GGA-PBE run on SnSi2O6 (space group C2, monoclinic), lattice parameters set to GeSi2O6 values (remark: doubtful) finished: theoretical band gap = 3.35 eV
GW (G0W0@PBE) run on tetragonal BiOCl (space group P4/nmm) finished: theoretical band gap = 3.59 eV; vs measured: band gap 3.3 eV (layered tetragonal, powder, diffuse reflectance)
r²SCAN run on ordered Zr0.25Ti0.75MoSi2 (space group C2, monoclinic), [100] axis strained uniaxially by -2.25% finished: theoretical band gap = 0.00 eV
GLLB-SC run on Na3SbS4 (space group I-43m) finished: theoretical band gap = 3.54 eV
RPBE run on klockmannite CuSe, P = 2.5 GPa finished: theoretical band gap = 0.00 eV
GGA-PBEsol run on spinel FeCr2S4, P = 5 GPa finished: theoretical band gap = 0.00 eV
HSE06@PBE run on 2H-WSe2 (space group P63/mmc) finished: theoretical band gap = 1.43 eV; vs measured: band gap 1.2 eV (2H)
HSEsol run on ScNbN2O (space group Cmmm, orthorhombic), [010] axis strained uniaxially by -1% finished: theoretical band gap = 2.12 eV
TASK run on Sn2Ge2SeS2Te (space group Pm) finished: theoretical band gap = 0.81 eV
TPSS run on ordered Ga0.5Al0.5As (space group Cm, monoclinic), [100] axis strained uniaxially by +1.6% finished: theoretical band gap = 1.22 eV
revPBE run on ordered HgS0.5Se0.5 (space group Cm, monoclinic) finished: theoretical band gap = 0.00 eV
LDA run on AuAlCl4 (space group C2/m, monoclinic), P = 4 GPa finished: theoretical band gap = 1.47 eV